Simulation summary

We ran PBE+D2 on trigonal ZnMnSeS (P3m1) (2/2 superlattice) and found that its magnetic moment per atom is 1.25 μB/atom.
We ran AM05 on monoclinic CrMoNi6 (P21/m) (2/2 superlattice) (remark: not the ground state) and found that its magnetic moment per atom is 0.00 μB/atom.
When trigonal CoNiCu2 (P3m1) is calculated with DFT-PBEsol, the magnetic moment per atom is 0.57 μB/atom.
When orthorhombic MnFeS2O8 (Amm2) (2/2 superlattice) is calculated with LDA+U, the magnetic moment per atom is 0.75 μB/atom.
When trigonal IrNi2Cu3 (P3m1) is calculated with DFT-PBE, the magnetic moment per atom is 0.20 μB/atom.
When rhombohedral BiFeO3 (R3c) is calculated with DFT-PBEsol (remark: not the ground state), the magnetic moment per atom is 0.64 μB/atom. As measured, BiFeO3 (perovskite) has a saturation moment per atom of 0.01 μB (in a saturating field, 5 K, weak ferromagnetism of canted antiferromagnet, epitaxial film, SQUID magnetometry).
When Fe2Rh2N (P4/mmm) is calculated with DFT-PBEsol, the magnetic moment per atom is 1.34 μB/atom.
When Fe4CoNiPt2 (Pmmm) (2 + 2 superlattice) is calculated with DFT-PBEsol (remark: doubtful), the magnetic moment per atom is 1.70 μB/atom.
When antiperovskite Mn3GaC is calculated with DFT-PBEsol, the magnetic moment per atom is 0.78 μB/atom. In experiments on it, the saturation moment per atom is 0.852 μB (cubic perovskite, ferromagnetic cubic phase).
We ran DFT-PBEsol on trigonal CoNi2Cu3 (P3m1) and found that its magnetic moment per atom is 0.37 μB/atom.
We ran DFT (LDA) on FeCoPt2Pd2Ni2 (Pmmm) (1 + 1 superlattice) and found that its magnetic moment per atom is 0.99 μB/atom.
When monoclinic Ag4CoCuSn2 (Pm) (1/1 superlattice) is calculated with DFT-PBEsol, the magnetic moment per atom is 0.08 μB/atom.
When cubic ZrAlFe4 (F-43m) (1/1 superlattice) is calculated with LDA (VWN), the magnetic moment per atom is 0.93 μB/atom.
We ran DFT-PBE on hexagonal Co2AgPd (P-6m2) (3/3 superlattice) and found that its magnetic moment per atom is 0.98 μB/atom.
When trigonal RuRhCo2 (P3m1) is calculated with SCAN, the magnetic moment per atom is 0.87 μB/atom.
When trigonal Li4ZnFeO4 (P-3m1) (1/1 superlattice) is calculated with DFT-PBEsol (remark: doubtful), the magnetic moment per atom is 0.40 μB/atom.
When a sheet of FeI2 (two layers, parallel, I over I) is calculated with DFT-PBE, the magnetic moment per atom is 1.33 μB/atom.
When a sheet of VSSe (two layers, parallel, Se over V) is calculated with LDA (VWN), the magnetic moment per atom is 0.00 μB/atom.
When trigonal MoVS2Se2 (P3m1) is calculated with LAK, the magnetic moment per atom is 0.16 μB/atom.
We ran DFT-PBEsol on MnFeC2O6 (R-3) (1 + 1 superlattice) (remark: not the ground state) and found that its magnetic moment per atom is 0.90 μB/atom.
When monoclinic CoPdPtNi2 (Pm) (1/1 superlattice) is calculated with DFT-PBEsol, the magnetic moment per atom is 0.72 μB/atom.
When fct PtFe is calculated with MS2, the magnetic moment per atom is 1.68 μB/atom. Experimentally, it has a net moment of 1.7 μB/atom.
When Mn2Cd2AsPI2 (P3m1) (1 + 1 superlattice) is calculated with DFT-PBE, the magnetic moment per atom is 1.06 μB/atom.
When a sheet of CoCl2 (two layers, parallel, Cl over a deeper Cl) is calculated with LDA+U, the magnetic moment per atom is 1.00 μB/atom.